First-principles data

Q: What does SCAN+rVV10 give for Hf₃Cr₂C₂N₃ (No. 160) (remark: doubtful: it includes the strain energy of another functional's geometry)?
A: The formation energy is -1.15 eV/atom.

Task: estimate the PBEsol result for Pd₂AlSn (No. 14).
Answer: volume 17.1 Å³/atom

Q: What does r2SCAN give for FeSi₂ (No. 191)?
A: The magnetic moment is 0.94 μB/atom.

Task: estimate the rev-vdW-DF2 result for WSe2 (P-6m2).
Answer: electron effective mass 0.51 m_e

Q: What does EAM (force field) give for TiPt3Au2 (Cmmm)?
A: The bulk modulus is 193 GPa.

Task: estimate the PBEsol result for ordered InTa₀.₅Nb₀.₅O₄ (No. 3) (-2.4% biaxial strain in the (010) plane).
Answer: longest distance from Ta to its first shell of neighbours 2.115 Å and strain normal to the (010) plane 2.692 %

Task: estimate the r2SCAN result for La₂Au₃Sn₆ (No. 107).
Answer: volume 26.0 Å³/atom

Task: estimate the OFR2 result for Ir₂NiCuAl₂ (No. 99).
Answer: density of states within about 0.4 eV of the Fermi level 0.533 states/eV per atom

Q: What does SevenNet-l3i5 (machine-learned potential) give for Sc3SnP2 (P63/mmc)?
A: The bulk modulus is 80 GPa.

Q: What does r2SCAN+rVV10 give for ordered MoSe₁.₅Te₀.₅ (No. 156)?
A: The volume is 21.9 Å³/atom.

Task: estimate the PBEsol+DMFT result for Mn₃Co₃Ni₂ (No. 71).
Answer: largest lasting moment of a d shell in the paramagnet 3.146 μB and largest instantaneous moment of a d shell 3.402 μB

Q: What does PBEsol give for Cs₂KVI₆ (No. 225) (remark: doubtful: the average over energy may be far from the value at the Fermi level itself, and can even change the other way)?
A: The density of states within about 0.2 eV of the Fermi level is 0.742 states/eV per atom.

Task: estimate the LDA result for TiHfZrTaSe8 (Cm).
Answer: calculated band gap 0.00 eV

Q: What does PBEsol+DMFT give for Hf₃Ti₃CN₂ (No. 157)?
A: The largest lasting moment of a d shell in the paramagnet is 0.148 μB, the largest instantaneous moment of a d shell is 1.544 μB and the mass enhancement of the quasiparticles is 1.104.

Q: What does GLLB-SC give for ZnSnSSe (No. 186) (-1% biaxial strain in the (0001) plane)?
A: The hole mass (harmonic mean over directions) is 0.643 m_e.

Task: estimate the rMS-RPBEl result for YAg₄Ga (No. 65).
Answer: density of states within about 0.2 eV of the Fermi level 0.462 states/eV per atom

Q: What does PET-MAD-S 1.6 (machine-learned potential) give for RbK₄CuAs₂ (No. 166)?
A: The shear modulus (Hill average) is 8.55 GPa, the Young's modulus (Hill average) is 22.45 GPa, the elastic constant C11 is 37.84 GPa, the elastic constant C12 is 15.20 GPa, the elastic constant C13 is 5.71 GPa and the elastic constant C33 is 50.59 GPa.

Q: What does r2SCAN give for ordered In₀.₄Al₀.₆P₀.₂As₀.₈ (No. 44)?
A: The calculated smallest direct gap is 1.566 eV.

Task: estimate the r2SCAN result for CaAuSb (No. 186).
Answer: lattice constant a 4.649 Å, lattice constant c 8.097 Å, density 7.862 g/cm³, mean distance to the nearest neighbour 2.878 Å, shortest distance from Au to its first shell of neighbours 2.716 Å and longest distance from Au to its first shell of neighbours 3.535 Å

In experiments on ScAg (Pm-3m), the volume is 19.86 Å³/atom (diffraction).
Q: What does LDA give for B2 ScAg (No. 221)?
A: The volume is 18.6 Å³/atom.

Task: estimate the WC result for Mg₄PbSiO₈ (No. 156).
Answer: electron effective mass 0.43 m_e

Task: estimate the MACE-MPA-0 (machine-learned potential) result for CsAgO₂ (No. 47).
Answer: volume 20.4 Å³/atom

Task: estimate the HSE06 result for Cs2TaOCl5 (I4mm).
Answer: volume 31.7 Å³/atom

Q: What does LDA give for Ti₅C₄ (No. 87)?
A: The density of states within about 0.2 eV of the Fermi level is 0.299 states/eV per atom.